crystal; symmetry; case; measured; method; remark; result
3R-WS2; R3m; sheet, 3 layers; WS2 (R3m): optical gap = 2.02 eV (film, 1 layer, photoluminescence band centre); rev-vdW-DF2; -; calculated Eg 1.2 eV
hexagonal close-packed ruthenium; -; -; -; PBE; -; near-Fermi-level density of states (DOS, window half-width ≈ 0.4 eV) 0.848 states/eV per atom
GaAl2N3; Cm; Si-for-Al substitution (site 2 of 4), 1 of 8 replaced; -; PBE; -; "unit cell dimension a 16.43 Å; b-axis lattice constant 3.157 Å; lattice parameter c 5.127 Å; average bond length at the dopant site (4 nearest neighbors) 1.798 Å; volumetric strain based on volume per atom 0.668 %"
CoCuSi2; Pmn21; -; -; PBE; -; lowest q = 0 optical phonon frequency ν_opt (minus sign if imaginary) 125.7 cm⁻¹
(0001)-oriented ilmenite zinc metastannate surface; -; film 14.0 angstroms in thickness; -; PBE+D3; -; ionisation energy 6.8 eV
Si4H; -; 2D form, F-terminated in place of the outermost H; -; PBEsol; -; ionisation energy 6.5 eV
rutile (titanium dioxide); -; (101) slab, film 10.0 angstroms in thickness; bulk TiO2 (rutile, P42/mnm): band gap = 3.05 eV (crystalline); HSE06; -; calculated Eg 3.6 eV
(110)-oriented β-thorium tetrachloride surface; -; film 17.9 angstroms in thickness; -; r2SCAN; -; "mean distance to the closest neighbouring atom 2.705 Å; geometric slab thickness excluding atomic radii 18.31 Å; shortest interatomic distance 2.548 Å"
half-Heusler MnPtSn; F-43m; Zn-for-Mn substitution, 1 of 8 replaced; -; PBEsol; -; "near-Fermi-level density of states (DOS, window half-width ≈ 0.4 eV) 0.547 states/eV per atom; electron spin polarization in an energy window around EF -15.16 %; net spin magnetic moment per cell 25.56 μB; maximum local spin moment 3.652 μB"
hexagonal close-packed iridium; -; neutral Ir vacancy, 36-atom simulation cell, with respect to the elemental phases; Ir (Fm-3m): vacancy formation energy = 1.97 eV; GFN1-xTB (tight binding); -; E_form -0.3 eV
rock-salt AgBr; Fm-3m; (001) surface, 14.6 Å film; -; SevenNet-l3i5 (machine-learned potential); -; γ_surf 0.1 J m-2
LiGaO2 (lithium gallate); P4_12_12; (001) slab, film 8.0 angstroms in thickness; -; LDA; doubtful: it includes the strain energy of another functional's geometry; γ_surf 1.8 J m-2